Computed values

La₃HF₂Cl₆ (Cm) / BLYP+D3 / formation energy referenced to the R3m phases of LaHCl₂ and LaFCl₂: -0.587 meV per atom
2H-tungsten(IV) selenide, +4.5% shear deformation between [112̄0] and [0001] / GFN1-xTB (tight binding) (remark: doubtful: it relaxed to a cell whose proportions differ from the given one's by over 8%) / lowest zone-centre optic mode frequency (negative when imaginary): 19.77 cm^-1
CdPb₃S₂Se₂ (R3m) / PBEsol / harmonic average of the effective mass of holes over crystal directions: 0.244 m0 / modulus of rigidity (Hill average): 24.70 GPa / aggregate Young's modulus Y (VRH): 65.34 GPa / c11: 90.23 GPa / c12: 46.34 GPa
AlMo₄MgC₂ (P6̄m2) / r2SCAN / ρ(300 K): 19.6 μΩ·cm
monoclinic BiBa₂SbO₆ / HSE06 / mean atomic volume: 15.6 Å^3/atom; vs experimental value: volume 15.54 Å³/atom (diffraction)
GaCu₂Zr (Fm3̄m), -2.25% strain along [111], no Poisson relaxation / SevenNet-0 (machine-learned potential) (remark: without LO-TO splitting) / highest Γ-point phonon frequency: 187 cm^-1
Mg2Cd2HgTe5 (R3m) / r2SCAN (remark: doubtful) / Tr(κL)/3 at 300 K: 2.304 W/(m·K) / c-axis lattice thermal conductivity at 300 K: 1.278 W/(m·K) / mean phonon thermal conductivity κph at 300 K, excluding phonon-isotope scattering: 2.347 W/(m·K)
V₃NbSc₄Si₄ (I4̄2m) / PBEsol / magnetic moment: 0.10 μB per atom
InCu₂W (P4/mmm), at the lattice parameters of WIr₂In / r2SCAN / electronic density of states near the Fermi level (within about 0.2 eV): 0.370 states/eV per atom / avg. Fermi velocity vF: 5.854 10⁵ m/s / orientationally averaged unscreened plasma frequency: 5.299 eV / Drude plasma frequency for light polarized in the basal plane: 5.417 eV / Drude plasma energy ħω_p along the c axis: 5.054 eV / bulk resistivity × MFP, directional mean: 12.82 10⁻¹⁶ Ω m²
Zn₃MgS₂Te₂ (R3m) / r²SCAN+SOC (remark: doubtful: it includes the strain energy of another functional's geometry) / formation energy from the elements: -0.78 eV per atom
AlZr₄Sc (Cmmm) / HSE06 / formation energy from the elements: -0.14 eV per atom
Pt₂Hf₂Sr (I4/mmm) / r2SCAN / phonon-limited basal-plane resistivity at 300 K: 21.35 μΩ·cm / 300 K lattice-scattering resistivity along c: 31.52 μΩ·cm / electron-phonon interaction constant lambda: 0.250 / electronic mean free path ℓ at 300 K: 9.909 nm